We ran DFT (PBE) on HfWO5 (C2/m) (Cm order with 86% unlike pairs) and found that its average volume per atom is 14.2 Å³/atom. When SiO2 (Ama2) (+2% biaxial strain in the (100) plane) is calculated with DFT (PBEsol), the cell parameter a is 8.345 Å, the lattice constant b is 9.037 Å, the lattice parameter c is 5.129 Å, the ρ_calc is 2.064 g cm⁻³, the ⟨d_NN⟩ is 1.619 Å and the shortest bond length from Si to its first coordination sphere is 1.618 Å. When unstrained SiO2 (phase not stated) is measured, the density is 2.65 g/cm³ (crystalline). We ran DFT-LDA on YScAlN₃ (P3m1) and found that its lowest optical phonon frequency at Γ (imaginary shown as negative) is 150.5 1/cm. When CdPbSeTe (P3m1) is calculated with DFT (PBE) (remark: without LO-TO splitting), the top zone-centre optical mode is 156 1/cm. We ran optB88-vdW on δ-titanium nitride and found that its C44 is 167.3 GPa, its Hill-averaged Poisson ratio is 0.225, its aggregate compressional wave velocity V_P is 10.01 km/s, its shear sound speed (polycrystalline) is 5.959 km/s and its elastic Debye temperature θ_D is 925.1 K. Experiment gives TiN (Fm-3m) a C44 of 170 GPa (cubic), a Poisson's ratio of 0.25, a longitudinal speed of sound of 9.4 km/s (Brillouin scattering), a transverse speed of sound of 5.72 km/s (Brillouin scattering) and a Debye temperature of 636 K (B1, calorimetric, computed per mole of metal atoms, not per mole of all atoms, low-temperature specific heat). We ran DFT (PBE) on Fe2Co2PtNi (P4mm) (-1.2% biaxial strain in the (001) plane) and found that its average volume per atom is 12.1 Å³/atom. We ran PET-MAD-S 1.6 (machine-learned potential) on TiTaC₂ (P4/mmm) and found that its average volume per atom is 10.7 Å³/atom. When Sr₂AlSbO₆ (Fm3̄m) (+1.5% uniaxial strain along [110]) is calculated with LAK, the conduction-band effective mass is 0.32 m₀. We ran PET-MAD-S 1.6 (machine-learned potential) on AuPdSn2 (P-3m1) and found that its formation enthalpy is -0.31 eV per atom. We ran PBE+U on MnCo₃O₆ (Cmmm) and found that its average volume per atom is 9.6 Å³/atom. We ran HSE06 hybrid DFT on GeFe₂O₄ (Fd3̄m) (at 3 GPa) and found that its net magnetic moment μ is 1.14 μB per atom. We ran MACE-MPA-0 (machine-learned potential) on MgIr₆Ga₆ (P6/mmm) and found that its C44 is 7.94 GPa and its Hill-averaged Poisson ratio is 0.417. We ran rev-vdW-DF2 on LiCoPO4 (Pnma) and found that its largest on-site spin moment is 2.600 Bohr magnetons. Experiment gives LiCoPO4 (Pnma) an ordered moment of 3.35 μB (olivine, for Co). We ran HSE06 hybrid DFT on TaNbO₅ (P2/m) and found that its theoretical E_g is 3.09 eV. When zinc telluride (ZnTe) (P6₃mc) is calculated with r2SCAN meta-GGA, the direction-averaged hole mass m_h (harmonic mean) is 0.248 m₀. As measured, ZnTe (phase not stated) has a hole mass of 0.6 m_e (300 K, zincblende and wurtzite not distinguished). We ran DFT-LDA on C49 titanium disilicide (+1.5% uniaxial strain along [010]) and found that its DOS near E_F (about ±0.2 eV) is 0.259 states/eV per atom.